Simulation summary

## K4ZnCSe in R3m, -2% biaxial strain in the (0001) plane
PET-OMat-S (machine-learned potential) results
average volume per atom: 31 Å3/atom

## In2O3 in C2/m, +2% biaxial strain in the (100) plane
r²SCAN results
remark: doubtful
hole effective mass (harmonic mean over directions): 2.155 m_e

## W₂MoVS₈ in Pmm2, under biaxial strain of -1.5% in the (010) plane
LDA results
average volume per atom: 16 Å3/atom

## In₂GaAsSb₂ in Imm2
GGA-PBEsol results
G_Hill: 24.38 GPa
VRH-averaged elastic modulus E: 62.67 GPa
polycrystalline Poisson's ratio ν (Hill average): 0.285
Vickers hardness predicted by an empirical model: 3.682 GPa
isotropic aggregate VP: 3.793 km/s
vt (polycrystal): 2.080 km/s

## Ni₄SiGe₃ in Pm, (010) biaxial strain, ε∥ = -2.25%, ε⊥ = 0
SevenNet-l3i5 (machine-learned potential) results
E(ε) − E(0): 13.80 meV per atom
average in-plane stress (tensile positive): -7.967 GPa

## InGaN₂ in P3m1
LDA results
theoretical direct gap Eg,dir: 0.388 eV
measured: In0.5Ga0.5N (alloy, wurtzite, P63mc): band gap 1.75 eV (film, 295 K, optical absorption)

## BaMgAsF in P4/nmm
vdW-DF-cx results
formation enthalpy: -2.3 eV/atom

## HfW in Pm3̄m
GGA-PBE results
remark: doubtful: it includes the strain energy of another functional's geometry
formation enthalpy: 0.2 eV/atom

## Ga₂PAs in P3m1, P3m1 configuration, 33% heteroatomic pairs
LDA results
average volume per atom: 21 Å3/atom

## Sr₂AuN in Cmcm
LDA results
average volume per atom: 22 Å3/atom
measured: volume 23.61 Å³/atom (diffraction)

## IrP₄ in Immm
r²SCAN+rVV10 results
density of electronic states g(E) within roughly 0.2 eV on either side of the Fermi level: 0.252 states/eV per atom

## Ru₂PtAg in P3m1, under biaxial strain of -1.5% in the (0001) plane
GGA-PBEsol results
average volume per atom: 14 Å3/atom

## fcc Rh
r²SCAN results
density of electronic states g(E) within roughly 0.2 eV on either side of the Fermi level: 1.264 states/eV per atom
average vF: 6.304 10⁵ m/s
melting point: 1962 K
measured: melting point 2239 K (fcc)

## rutile CoF₂, under biaxial strain of +0.8% in the (001) plane
HSE03 results
magnetic moment per atom: 1.0 Bohr magnetons per atom

## ZrWC2 in P-6m2, -1.2% biaxial strain in the (0001) plane
GGA-PBEsol results
density of electronic states g(E) within roughly 0.2 eV on either side of the Fermi level: 0.635 states/eV per atom
average vF: 3.233 10⁵ m/s
E(ε) − E(0): 6.716 meV per atom
average in-plane stress (tensile positive): -7.473 GPa

## Ba2RuTaO6 in P4/mmm
GGA-PBEsol results
magnetic moment per atom: 0.1 Bohr magnetons per atom